Simulation summary

formula	symmetry	case	theory	theoretical bandgap [eV]	experiment
Be₃Co₂Ni₂Si	R3̄m, #166	-	r²SCAN	0.00	-
Br₆InNa₂Sc	Cmc2₁, #36	-	HSE06	2.48	-
AgCoP2Se6	C2/c	-	GW (G0W0 from r2SCAN)	1.54	-
Cr₂O₄Th	I4₁/a, #88	-	HSE06	3.33	-
AuKS₂	Pbam, #55	no spin	r²SCAN	1.08	-
tantalum pentoxide	I4̄m2, #119	-	HSE06	0.92	Ta2O5 (Amm2): band gap 4.0 eV (powder, diffuse reflectance)
Ra2LaTaO6	C2/m	-	HSE06	5.01	-
AsCaCu	P6₃/mmc, #194	-	HSE06	0.00	-